Computed values

Calculations on GdNi4Sn (Cmmm) with PBEsol (remark: without LO-TO splitting) yield a top zone-centre optical mode of 314 cm-1.
With PET-OMat-S (machine-learned potential), we obtain for Hg3Se2Te (#156) (remark: without LO-TO splitting) a top zone-centre optical mode of 158 cm-1.
With r2SCAN, we obtain for Rb2LuGaBr6 (R-3) (remark: without LO-TO splitting) a top zone-centre optical mode of 172 cm-1.
With HSE06, we obtain for NaLaTi2O6 (R3) (remark: without LO-TO splitting) a top zone-centre optical mode of 852 cm-1.
With LDA, we obtain for AlAs2Ga3Sb2 (#25) (remark: without LO-TO splitting) a top zone-centre optical mode of 357 cm-1.
With PBEsol, we obtain for ScHfN (P-6m2) (remark: without LO-TO splitting) a top zone-centre optical mode of 579 cm-1.
In experiments on PbO2 (P42/mnm), the highest zone-centre phonon is 653 cm⁻¹ (Raman). Calculations on alpha-lead dioxide with PBEsol (remark: without LO-TO splitting) yield a top zone-centre optical mode of 597 cm-1.
With r2SCAN, we obtain for niobium ruthenium boride (NbRu3B) (#221) (remark: without LO-TO splitting) a top zone-centre optical mode of 681 cm-1.
Calculations on C5H3ClN2O2 (#1) with rVV10 (remark: without LO-TO splitting) yield a top zone-centre optical mode of 3133 cm-1.
Calculations on beta-zirconium monosilicide (+2% biaxial strain in the (010) plane) with MACE-MPA-0 (machine-learned potential) (remark: without LO-TO splitting) yield a top zone-centre optical mode of 324 cm-1.
Calculations on lanthanum nickel palladium arsenide (LaNiPdAs2) (#119) (+0.5% biaxial strain in the (110) plane) with r2SCAN (remark: without LO-TO splitting) yield a top zone-centre optical mode of 223 cm-1.
Calculations on AuInSn2 intermetallic (#99) with PBEsol (remark: without LO-TO splitting) yield a top zone-centre optical mode of 113 cm-1.
With PET-OMat-S+D3(BJ) (machine-learned potential), we obtain for LuO4Sb (#88) (remark: without LO-TO splitting) a top zone-centre optical mode of 725 cm-1.
Calculations on magnesium zinc oxide (Mg4ZnO5) (#166) with r2SCAN (remark: without LO-TO splitting) yield a top zone-centre optical mode of 687 cm-1.
With HSE06, we obtain for ZrAgAu4 intermetallic (#216) (on the lattice of ZrAgCu4) (remark: without LO-TO splitting) a top zone-centre optical mode of 420 cm-1.
With LDA, we obtain for sodium lead iridium hydride (NaPbIrH6) (#216) (remark: without LO-TO splitting) a top zone-centre optical mode of 1990 cm-1.